DFT results

Compound	Symmetry	Case	Method	Remark	Result	experiment
LaNb7O19	P-6c2	-	r2SCAN	-	calculated direct band gap 3.01 eV	-
HgMn4In2Te4O24	P-1	-	r²SCAN+U	-	shear modulus μ 38 GPa; E 101 GPa	-
LaNi8P2	C2/m	(310) surface	r2SCAN	-	E_ads of H2O (r2SCAN) -0.88 eV; E_ads of NH3 (r2SCAN) -0.95 eV; r2SCAN adsorption energy difference (H2O minus NH3) 0.070 eV	-
BaIrTe2	P4/nmm	(001) surface	PBEsol	-	work function Φ 4.36 eV	-
LaPd3Si	Imma	-	r2SCAN	-	shear modulus μ 29 GPa; E 79 GPa	-
Bi2OTeS	P4/nmm	-	r²SCAN+D4	-	net spin moment 0.00 Bohr magnetons per atom	-
Pt3AsSe5	P31m	-	r2SCAN	-	volume per atom 20.6 Å³/atom	-
Mg2GeO4	P4122	-	HSE06	-	volume per atom 10.3 Å³/atom	Mg2GeO4 (Fd-3m): volume = 10.01 Å³/atom (diffraction)
Pb7PdCr8O32	P1	-	r2SCAN	-	net spin moment 0.00 Bohr magnetons per atom	-
ThSnTe3	Pnma	-	r²SCAN+rVV10	-	crystallographic density Dx 6.23 g/cc; E_hull (compound itself excluded from the hull) 60 meV per atom; crystal binding energy relative to isolated atoms 4.34 eV atom⁻¹	-
LaPaC2	R-3m	-	r²SCAN+rVV10	-	shear modulus μ 60 GPa; E 157 GPa	-
BaSi(BO3)2	R-3c	-	r2SCAN	-	formation energy -2.87 eV atom⁻¹	-
TiS3	P21/m	(001) surface	r²SCAN+rVV10	-	ionisation energy 5.60 eV	-
NiAs-type TiSb	P63/mmc	no spin	r2SCAN	-	formation energy -0.57 eV atom⁻¹	TiSb (P63/mmc): formation enthalpy = -127 kJ/mol (give or take 0.025, at 298 K, by direct synthesis calorimetry)
Be2GaSi2N5	P21	(101) surface	r2SCAN	-	ionisation energy 6.39 eV	-
HgTe	Pmmn	-	r²SCAN+rVV10	-	shear modulus μ 11 GPa; E 28 GPa	HgTe (F-43m): shear modulus = 14.7 GPa, Young's modulus = 39.4 GPa (290 K, Hill average from single-crystal stiffnesses)
CaWN2	P63/mmc	(10-10) surface	r2SCAN	-	surface energy γ 2.15 J m-2	-
Zn4Be3H4Te5	P1	-	evGW0 from r²SCAN	-	lowest direct quasiparticle bandgap at the evGW₀ level 3.33 eV	-
LaBiAl2O6	R3	-	HSEsol	-	formation energy -2.87 eV atom⁻¹	-
CuMg7Hg23BS32	Cm	elements: B and Cu	r2SCAN	-	lowest E_f(B_Cu + Cu_B) -0.08 eV	-
C11b NbSi2	-	(001) surface, slab: large	learned potential, on a structure that it relaxed and DFT didn't	-	MLIP adsorption energy of H (MLIP-relaxed structure, no DFT relaxation) -0.48 eV	-
MgCdS2	R-3m	-	r²SCAN+rVV10	-	formation energy -1.20 eV atom⁻¹	-
Mn2TiO5	Cmcm	-	HSE06	-	calculated band gap 2.84 eV	-
ZrSiBi	P4/nmm	-	r²SCAN+rVV10, with faces that a learned potential relaxed and DFT didn't	-	E_f (5 nm NP, from slabs relaxed by MLIP, not DFT) -0.276 eV atom⁻¹	-
Cr4ZrN5	P63/mmc	(0001) surface	r2SCAN	-	surface energy γ 3.10 J m-2	-
MgPtGe	P-62m	-	r2SCAN	-	formation energy -0.65 eV atom⁻¹	-
Ti3WC4	Cmmm	isolated Cu solute atom	r2SCAN	-	enthalpy of dissolution per Cu atom 2.52 eV; enthalpy of solution of Cu at saturation 2.52 eV; volume change per Cu solute atom 8.9 Å³; solution enthalpy difference (at saturation minus from the element) 0.00 eV	-
Ba4PbMo5O10F20	P1	-	HSE06	-	calculated band gap 4.76 eV	-
YZrRe2Os2	C2/m	-	r2SCAN	-	crystallographic density Dx 14.66 g/cc; E_hull (compound itself excluded from the hull) -3 meV per atom; crystal binding energy relative to isolated atoms 7.23 eV atom⁻¹; total DOS at the Fermi energy 0.64 per eV per atom	-
CsAgBr2	Cmcm	neutral Br vacancy, Br-rich	r²SCAN+rVV10	-	formation enthalpy 2.42 eV	-
Ba3BeO4	R-3c	-	r2SCAN	-	formation energy -2.86 eV atom⁻¹	-
Hf2Ga2N	P63/mmc	(10-10) surface	r2SCAN	on (10−10), next to Hf	r2SCAN activation energy for dissociation of adsorbed H2 0.15 eV; ETS(H2 dissociation, r²SCAN) -0.06 eV; E_ads(dissociated H2, adjacent fragments, r2SCAN) -1.57 eV	-